Simulation summary

At the PBE level, the (001) surface of Ta3V2C5 (Immm) (7.7 Å film) (remark: doubtful: it includes the strain energy of another functional's geometry) shows a surface energy of 3.55 J/m².
According to PBE, the (100) PtCuAl₄ surface (I422, no. 97) (d_slab = 12.2 Å) has a density of states within about 0.2 eV of the Fermi level of 0.412 states/eV per atom.
At the PBE level, In₃GaAl₂P₆ (P1, no. 1) shows a mean electron mass of 0.11 electron masses.
At the PBE level, the (010) Al₃InP₂Sb₂ surface (Cm, no. 8) (d_slab = 4.2 Å) shows an ionization potential of 5.39 eV.
At the PBE0@PBE level, the (100) surface of orthorhombic MgSiN2 (Pna21) (10.6 Å film) shows a calculated smallest direct gap of 4.262 eV. In experiments on MgSiN2 (Pna21), the smallest direct gap is 6.35 eV (film, optical transmittance).
At the revPBE+D3(BJ) level, a sheet of In3Ga3Se4Te2 (Cm) (2 layers) shows a mean electron mass of 0.15 electron masses.
According to r2SCAN, the (101) surface of Cr2In (I4/mmm) (8.6 Å film) has a surface energy of 1.76 J/m².
According to PBE, a substitutional Zn impurity at the Al site (Zn_Al) (6-fold site) in InGaAl₂O₆ (Cm, no. 8) (1 in every 6 substituted) has a lattice constant a of 12.67 Å, a lattice constant b of 3.140 Å, a lattice constant c of 5.905 Å, a mean distance from the doped site to its 6 nearest neighbours of 2.187 Å and a change in volume per atom of 2.613 %.